Calculated properties

GGA-PBEsol predicts that BaPbFeO3 (Imm2, No. 44) (at p = 2.5 GPa) (remark: doubtful) has a density of states N(E) averaged over approximately EF ± 0.2 eV of 0.303 states/eV per atom and a near-EF spin polarization of -62.79 %. GGA-PBEsol predicts that Cs2LiScCl6 (R-3m, No. 166) has an a-axis lattice constant of 7.211 Å, a unit-cell parameter c of 35.59 Å, a calculated density of 3.298 g/cc and a ⟨dNN⟩ of 2.705 Å. Experiment gives it a = 7.296, c = 35.989 Å (diffraction). PET-OMat-S (machine-learned potential) predicts that Co2MoAl (Fm-3m, No. 225) has a volume of 12.7 A^3/atom. GGA-PBEsol predicts that delafossite LuAgO2 (R-3m) has an a-axis lattice constant of 3.397 Å, a unit-cell parameter c of 18.50 Å, a calculated density of 8.482 g/cc, a ⟨dNN⟩ of 2.086 Å, a minimum first-shell coordination distance d_min of Lu of 2.221 Å and a longest center-to-vertex distance in the Lu coordination polyhedron of 2.221 Å. Experiment gives it a = 3.409, c = 18.588 Å (powder XRD). MACE-MPA-0 (machine-learned potential) predicts that Ni2AlAs (Pmn21, No. 31) has a GH of 46.50 GPa and a modulus of elasticity (Hill average) of 124.8 GPa. rigid-ion Morse (force field) gives BaSrTi2O6 (R3m, No. 160) (+2% biaxial strain in (0001), no Poisson relaxation) (remark: doubtful) a strain energy of 12.25 meV atom⁻¹ and an average in-plane normal stress (+ tensile, − compressive) of 7.496 GPa. GGA-PBE predicts that a sheet of SrBi2O4 (in-plane strain: +0.75%, biaxial) has a ⟨dNN⟩ of 2.148 Å, a distance between the outermost atomic planes of 6.433 Å, a minimum first-shell coordination distance d_min of Bi of 2.042 Å and a longest center-to-vertex distance in the Bi coordination polyhedron of 2.307 Å. GGA-PBE gives marcasite FeS2 (Pnnm) (+2% biaxial strain in the (001) plane) a volume of 14.0 A^3/atom. Experiment gives unstrained FeS2 (Pnnm) a volume of 13.61 Å³/atom (diffraction). GGA-PBE predicts that Sr2OBr2 (Cmmm, No. 65) (keeping the Sr2OCl2 lattice) has an average electron effective mass of 0.52 mₑ. WC gives CuGaOSe (R3m) a lowest zone-center optical phonon frequency (negative if imaginary) of -54.98 cm^-1. rev-vdW-DF2 gives InGaN2 (P-4m2, No. 115) a compression modulus of 144 GPa. MACE-MPA-0 (machine-learned potential) gives Na2NbSbO6 (R-3) (R-3 order with 100% unlike pairs) a volume of 13.6 A^3/atom. r²SCAN gives ScAlO3 (R-3c, No. 167) (at p = 20 GPa) an average electron effective mass of 2.22 mₑ. LDA gives GaN a lowest zone-center optical phonon frequency (negative if imaginary) of 136.3 cm^-1. GGA-PBEsol predicts that Ir has a compression modulus of 389 GPa. Experimentally, it has a bulk modulus of 355 GPa. GGA-PBEsol gives ScAl3N4 (Pm) a formation energy per atom of -1.70 eV atom⁻¹.